Calculated properties

Compound & Symmetry & Case & Functional & Remark & Result & measured \\
\hline
monoclinic WO3 & P21/c & -2.4% uniaxial strain along [100] & PBE & - & cell length a 7.547 Å; lattice parameter b 7.616 Å; theoretical density 6.787 g cm⁻³; average nearest-neighbor distance ⟨d$_{NN}$⟩ 1.813 Å; shortest O–neighbor distance in the first coordination shell 1.778 Å & WO3 (monoclinic, P21/c): a = 7.297, b = 7.528, c = 7.68 Å (powder, P21/n setting, XRD Rietveld refinement, on the paper's own axes); unstrained WO3 (P21/c): density 7.16 g/cm³ (crystalline, approximate) \\
Zn$_2$CoO$_3$ & Cmc2$_1$, No. 36 & moments aligned ferromagnetically & PBE & - & cell length a 3.265 Å; lattice parameter b 17.04 Å; unit-cell parameter c 5.280 Å; theoretical density 5.373 g cm⁻³; average nearest-neighbor distance ⟨d$_{NN}$⟩ 1.990 Å & - \\
TiHfSSe$_3$ & - & atomically thin sheet & PBE & - & cell length a 3.631 Å; lattice parameter b 12.57 Å; average nearest-neighbor distance ⟨d$_{NN}$⟩ 2.544 Å; geometric thickness (center to center of the outermost atoms) 3.239 Å & - \\
SrAg2ZrSn2 & R3m & +0.8% biaxial strain in the (0001) plane & PBEsol & - & cell length a 4.669 Å; unit-cell parameter c 23.88 Å; theoretical density 6.984 g cm⁻³; average nearest-neighbor distance ⟨d$_{NN}$⟩ 2.796 Å; shortest Sr–neighbor distance in the first coordination shell 2.980 Å; first-shell Sr bond distance (max.) 3.476 Å & - \\
Li7TaO6 & R3 & - & LDA & - & cell length a 5.444 Å; unit-cell parameter c 14.41 Å; theoretical density 4.383 g cm⁻³; average nearest-neighbor distance ⟨d$_{NN}$⟩ 1.886 Å & - \\
NiNbSi & F$\bar{4}$3m, No. 216 & at 6 gigapascals & LDA & - & cell length a 5.517 Å; theoretical density 7.109 g cm⁻³; average nearest-neighbor distance ⟨d$_{NN}$⟩ 2.389 Å; shortest Nb–neighbor distance in the first coordination shell 2.389 Å; first-shell Nb bond distance (max.) 2.389 Å; change in cell volume -2.734 % & - \\
MoW$_2$Si$_6$ & C222, No. 21 & at 10 gigapascals & PBEsol & - & cell length a 4.512 Å; lattice parameter b 7.824 Å; unit-cell parameter c 6.514 Å; theoretical density 9.128 g cm⁻³; average nearest-neighbor distance ⟨d$_{NN}$⟩ 2.524 Å; shortest W–neighbor distance in the first coordination shell 2.540 Å & - \\
CrSi$_2$ & P6$_4$22, No. 181 & uniaxially strained by +2.4% along [0001] & PBEsol & - & cell length a 4.344 Å; unit-cell parameter c 6.467 Å; theoretical density 5.098 g cm⁻³; average nearest-neighbor distance ⟨d$_{NN}$⟩ 2.493 Å; shortest Si–neighbor distance in the first coordination shell 2.492 Å; first-shell Si bond distance (max.) 2.512 Å & unstrained CrSi2 (C40 type, P6222): a = 4.431 Å (298 K); unstrained CrSi2 (C40, P6222): density 4910 kg/m³ \\
ZnAgZrC$_2$ & I$\bar{4}$m2, No. 119 & (001)-plane biaxial strain: -1.6% & PBE & - & cell length a 3.992 Å; unit-cell parameter c 11.77 Å; theoretical density 5.109 g cm⁻³; average nearest-neighbor distance ⟨d$_{NN}$⟩ 2.122 Å; shortest C–neighbor distance in the first coordination shell 2.090 Å; first-shell C bond distance (max.) 2.170 Å & - \\
In2Al4N5Sb & P3m1 & - & rev-vdW-DF2 & - & cell length a 3.200 Å; unit-cell parameter c 19.62 Å; theoretical density 5.052 g cm⁻³; average nearest-neighbor distance ⟨d$_{NN}$⟩ 2.026 Å; shortest In–neighbor distance in the first coordination shell 2.069 Å; first-shell In bond distance (max.) 2.269 Å & - \\
cubic NiO & - & at 15 gigapascals & PBE & doubtful & cell length a 4.075 Å; theoretical density 7.332 g cm⁻³; average nearest-neighbor distance ⟨d$_{NN}$⟩ 2.038 Å; shortest O–neighbor distance in the first coordination shell 2.038 Å; first-shell O bond distance (max.) 2.038 Å; change in cell volume -6.060 % & NiO (Fm-3m) at ambient pressure: density 6.8 g/cm³ (theoretical density); NiO (NaCl type, Fm-3m) at ambient pressure: a = 4.168 Å (defective or distorted structure) \\
WTiGe & P$\bar{6}$2m, No. 189 & (11$\bar{2}$0)-plane biaxial strain: +1% & r2SCAN & - & cell length a 7.061 Å; unit-cell parameter c 3.340 Å; theoretical density 10.63 g cm⁻³; average nearest-neighbor distance ⟨d$_{NN}$⟩ 2.594 Å; shortest W–neighbor distance in the first coordination shell 2.498 Å; first-shell W bond distance (max.) 2.623 Å & - \\
ZrHfSi$_2$O$_8$ & I$\bar{4}$m2, No. 119 & - & PBEsol & - & cell length a 6.590 Å; unit-cell parameter c 5.973 Å; theoretical density 5.812 g cm⁻³; average nearest-neighbor distance ⟨d$_{NN}$⟩ 1.713 Å; shortest O–neighbor distance in the first coordination shell 1.632 Å; first-shell O bond distance (max.) 1.633 Å & - \\
α-Bi$_2$O$_3$ & - & (010)-plane biaxial strain: +3% & r2SCAN & - & cell length a 6.057 Å; lattice parameter b 7.937 Å; unit-cell parameter c 7.722 Å; theoretical density 9.042 g cm⁻³; average nearest-neighbor distance ⟨d$_{NN}$⟩ 2.154 Å; shortest O–neighbor distance in the first coordination shell 2.136 Å & Bi2O3 (alpha, monoclinic, P21/c): a = 5.849, b = 8.164, c = 7.504 Å (300 K, synchrotron powder XRD, on the paper's own axes); unstrained Bi2O3 (α (bismite), P21/c): density 9.371 g/cm³ (X-ray) \\
Cr$_3$MoO$_8$ & Cmmm, No. 65 & at 1.5 gigapascals & PBE & - & cell length a 6.370 Å; lattice parameter b 6.477 Å; unit-cell parameter c 5.915 Å; theoretical density 5.171 g cm⁻³; average nearest-neighbor distance ⟨d$_{NN}$⟩ 1.927 Å; shortest O–neighbor distance in the first coordination shell 1.912 Å & - \\
ScGaLu$_2$O$_6$ & P$\bar{6}$m2, No. 187 & - & LDA & - & cell length a 3.447 Å; unit-cell parameter c 11.79 Å; theoretical density 7.672 g cm⁻³; average nearest-neighbor distance ⟨d$_{NN}$⟩ 2.012 Å; shortest Sc–neighbor distance in the first coordination shell 1.990 Å; first-shell Sc bond distance (max.) 2.050 Å & - \\
Ni$_6$Pt$_7$Co & C2/m, No. 12 & uniaxially strained by +1.5% along [001] & LDA & - & cell length a 8.008 Å; lattice parameter b 3.739 Å; unit-cell parameter c 12.02 Å; theoretical density 16.71 g cm⁻³; average nearest-neighbor distance ⟨d$_{NN}$⟩ 2.569 Å; shortest Ni–neighbor distance in the first coordination shell 2.567 Å & - \\
Cu$_4$PdLa & R3m, No. 160 & at 12 gigapascals & PBEsol & - & cell length a 4.854 Å; unit-cell parameter c 12.59 Å; theoretical density 9.687 g cm⁻³; average nearest-neighbor distance ⟨d$_{NN}$⟩ 2.557 Å; shortest La–neighbor distance in the first coordination shell 2.847 Å; first-shell La bond distance (max.) 3.061 Å & - \\
Co$_2$Ru$_2$NbTa & Imm2, No. 44 & - & r2SCAN & - & cell length a 4.809 Å; lattice parameter b 5.008 Å; unit-cell parameter c 6.929 Å; theoretical density 11.82 g cm⁻³; average nearest-neighbor distance ⟨d$_{NN}$⟩ 2.559 Å; shortest Ta–neighbor distance in the first coordination shell 2.817 Å & - \\
InAl3AsBi3 & Cm & -1.2% biaxial strain in the (001) plane & r2SCAN & - & cell length a 14.52 Å; lattice parameter b 4.386 Å; unit-cell parameter c 7.772 Å; theoretical density 6.106 g cm⁻³; average nearest-neighbor distance ⟨d$_{NN}$⟩ 2.630 Å; shortest Al–neighbor distance in the first coordination shell 2.466 Å & - \\
Fe3Co5 & Pmm2 & - & PBE & - & cell length a 2.823 Å; lattice parameter b 4.005 Å; unit-cell parameter c 8.029 Å; theoretical density 8.456 g cm⁻³; average nearest-neighbor distance ⟨d$_{NN}$⟩ 2.425 Å & - \\
KBa4Sb3O & I4/mcm & -1.5% biaxial strain in the (010) plane & r2SCAN & - & cell length a 8.888 Å; unit-cell parameter c 16.43 Å; theoretical density 4.964 g cm⁻³; average nearest-neighbor distance ⟨d$_{NN}$⟩ 2.855 Å; shortest K–neighbor distance in the first coordination shell 3.552 Å; first-shell K bond distance (max.) 3.588 Å & unstrained KBa4Sb3O (I4/mcm): a = 8.824, c = 16.594 Å \\
B2NAs & P-4m2 & +0.5% biaxial strain in the (110) plane & r2SCAN & - & cell length a 2.995 Å; unit-cell parameter c 4.301 Å; theoretical density 4.759 g cm⁻³; average nearest-neighbor distance ⟨d$_{NN}$⟩ 1.788 Å; shortest As–neighbor distance in the first coordination shell 1.981 Å; first-shell As bond distance (max.) 1.981 Å & - \\
PbNi$_6$Gd$_{12}$ & Im$\bar{3}$, No. 204 & - & PBE+U & - & cell length a 9.883 Å & - \\